When the (211) surface plane of Sc2GaSi2 (scandium gallium silicide) (P4/mbm) is calculated with r²SCAN, the surface energy is 1.2 J/m².

When the (100) surface plane of Ta2Ga5Al intermetallic (P2_1) is calculated with RPBE (remark: on (100), next to Ta), the barrier to splitting gaseous CH4 in RPBE is 1.00 eV and the transition-state energy for splitting CH4 in RPBE is 1.00 eV.

When LaThRu2 intermetallic (I-4m2) is calculated with r²SCAN, the volume is 23 Å³ per atom.

We ran r²SCAN on Tb3InSe6 (terbium indium selenide) (Pnnm) and found that its formation energy is -1.8 eV per atom.

When the (001) surface of MnFe4Ga (P-1) is calculated with r²SCAN, the surface energy is 2.0 J/m².

We ran r²SCAN+U on RbFeO3 (rubidium iron oxide) (Pnma) and found that its shear modulus is 15 GPa and its Young's modulus is 37 GPa.

We ran r²SCAN+rVV10 on the (100) surface plane of Mg3Se2S (C2) and found that its surface energy is 0.7 J/m².

We ran r²SCAN on cubic antiperovskite Ca3SbN and found that its bulk modulus is 63 GPa.

When Mg3Te2I2 (P-3m1) is calculated with r²SCAN, the formation energy is -1.1 eV per atom.

When BEL (C2/c) is calculated with r²SCAN+U ΔSCF, scaled to measurement, the estimated energy of Ce³⁺'s lowest 4f-5d absorption is 3.59 eV.

When the (100) surface plane of InSeF (C2/m) is calculated with r²SCAN+rVV10, the ionization potential is 6.2 eV.

When the (211) surface of chalcopyrite AgGaS2 (I-42d) is calculated with r²SCAN+rVV10, the surface energy is 0.7 J/m².

We ran HSE on TcHg7GeAs6P6 (R3) and found that its calculated band gap is 0.0 eV.

When the (010) surface plane of Ca3Lu2Ge5 (calcium lutetium germanide) (Pnma) is calculated with r²SCAN, the surface energy is 0.9 J/m².

We ran r²SCAN on Hf3Ru2Tl2 intermetallic (I4/mmm) and found that its net magnetic moment is 0.0 μB per atom.

We ran r²SCAN on CsTiON (Pbca) and found that its density is 4.51 g/cm³, its energy above competing phases is 18 meV/atom and its cohesive energy is 5.24 eV/atom.

We ran HSE on NaLi2Sb (sodium lithium antimonide) (Fm-3m) and found that its calculated least direct gap is 2.44 eV, its calculated band gap with spin-orbit coupling is 1.01 eV, its density is 3.36 g/cm³ and its energy above competing phases is -10 meV/atom.

We ran r²SCAN on Cs2Ti3O6 (cesium titanium oxide) (P-1) and found that its volume is 22 Å³ per atom.

We ran r²SCAN, against HSE06's band edges on the point defect Vac_N in Zn2GaTaN4 (zinc gallium tantalum nitride) (Pbca) and found that its defect's donor level, below the conduction-band bottom is 0.91 eV, its defect's acceptor level, above the valence-band top is 3.05 eV and its defect's deepest level, from the nearer band edge is 0.91 eV.

We ran HSE on Si4O5(BO3)2 (P1) and found that its calculated least direct gap is 7.77 eV.

When Ta2SiO7 (C2/c) is calculated with r²SCAN, the hole self-trapping energy is 0.75 eV and the depth of the self-trapped hole's level is 2.01 eV.

We ran r²SCAN on KSc20As16Te8 (P-3m1) and found that its shear modulus is 18 GPa and its Young's modulus is 45 GPa.

When gallia (Ia-3) is calculated with r²SCAN, the volume is 10 Å³ per atom. In experiments on Ga2O3 (C2/m), the volume is 10.44 Å³/atom (273 K, diffraction).

When gallium(III) arsenate (I-4) is calculated with HSE, the net magnetic moment is 0.0 μB per atom.

We ran GGA-PBEsol on B2 HfIr (Pm-3m) and found that its density is 17.97 g/cm³, its energy above competing phases is 91 meV/atom and its states at Fermi level is 0.87 per eV per atom.

When Ni3CoTe8 (P2/m) is calculated with r²SCAN, the formation energy is -0.2 eV per atom.

We ran r²SCAN+rVV10 on CaHf2N3 (calcium hafnium nitride) (P-3m1) and found that its volume is 12 Å³ per atom.

When BaIr2 intermetallic (P4_132) is calculated with r²SCAN, the net magnetic moment is 0.0 μB per atom.

When Mg26Cd9SnTe36 (P-4m2) is calculated with HSEsol, the volume is 34 Å³ per atom.

We ran r²SCAN+rVV10 on In2GaAlN4 (indium gallium aluminum nitride) (R3m) and found that its shear modulus is 73 GPa and its Young's modulus is 191 GPa.

When ZnSbO3F (Immm) is calculated with G₀W₀@r²SCAN, the calculated band gap by G0W0 is 3.70 eV.

We ran r²SCAN+rVV10 on rhombohedral ZnIn2S4 (R3m) and found that its volume is 23 Å³ per atom. When ZnIn2S4 (R3m) is measured, the volume is 22.65 Å³/atom (diffraction).